Calculations on orthorhombic perovskite neodymium gallium oxide with PBE0 yield a θ_D of 508 K. When it is measured, the Debye temperature is 514.2 K (77 K, from elastic constants, ultrasonic elastic constants).
With PBE0, we obtain for hcp Hf (P63/mmc) a θ_D of 286 K. Experimentally, it has a Debye temperature of 252 K (compiled low-temperature limit).
With r²SCANh, we obtain for BaSn5 (P6/mmm, #191) a θ_D of 168 K. Experimentally, it has a Debye temperature of 182 K (roughly, from the low-temperature heat capacity, on a single crystal).
With hybrid DFT (HSE06), we obtain for zinc-blende gallium(III) antimonide (F-43m, #216) a θ_D of 275 K. As measured, it has a Debye temperature of 266 K (zincblende, 300 K).